Calculated properties

formula & symmetry & functional & remark & result & lab value \\
\hline
FOSm & R$\bar{3}$m, #166 & DFT-HSE06 & 4f levels left out & computed minimum direct energy gap 6.24 eV & - \\
Br$_3$HgRb & C2/c, #15 & DFT-HSE06 & - & computed minimum direct energy gap 2.39 eV & - \\
defect chalcopyrite Ga$_2$MgSe$_4$ & - & DFT-HSE06 & - & computed minimum direct energy gap 2.97 eV & band gap = 2.96 eV (defect chalcopyrite-like, tetragonal, powder, 300 K, UV-Vis-NIR diffuse reflectance) \\
orthoenstatite-type GeMgO$_3$ & - & DFT-HSE06 & - & computed minimum direct energy gap 4.99 eV; computed energy gap including spin-orbit interaction 4.99 eV & optical gap = 5.68 eV (polycrystal, 295 K, diffuse reflectance) \\
Li$_3$NdP$_2$ & P$\bar{3}$m1, #164 & DFT-HSE06 & 4f levels left out & computed minimum direct energy gap 1.39 eV; computed energy gap including spin-orbit interaction 0.62 eV & - \\
Ag$_2$SiTe$_4$Zn & I$\bar{4}$, #82 & HSE06+D3 & - & computed minimum direct energy gap 1.73 eV; volumetric mass density 5.98 g/cc; decomposition energy (negative if stable) 5 meV atom⁻¹ & - \\
ErOSi & R$\bar{3}$m, #166 & DFT-HSE06 & 4f levels left out & computed minimum direct energy gap 1.61 eV; computed energy gap including spin-orbit interaction 1.21 eV & - \\
AgCKO$_3$ & Ibca, #73 & DFT-HSE06 & - & computed minimum direct energy gap 3.84 eV; computed energy gap including spin-orbit interaction 3.80 eV & - \\
Sc4In2O9 & P-3c1 & DFT-HSE06 & - & computed minimum direct energy gap 5.43 eV; computed energy gap including spin-orbit interaction 5.42 eV & - \\
F$_5$LiU & I4$_1$/a, #88 & DFT-HSE06 & - & computed minimum direct energy gap 3.33 eV; computed energy gap including spin-orbit interaction 3.26 eV & - \\
hexagonal GaN & - & DFT-r2SCAN & - & computed minimum direct energy gap 2.37 eV & band gap = 3.42 eV (wurtzite, 300 K) \\
DyFSe & Pnma, #62 & HSE06+D3 & 4f levels left out & computed minimum direct energy gap 4.20 eV; computed energy gap including spin-orbit interaction 3.70 eV & - \\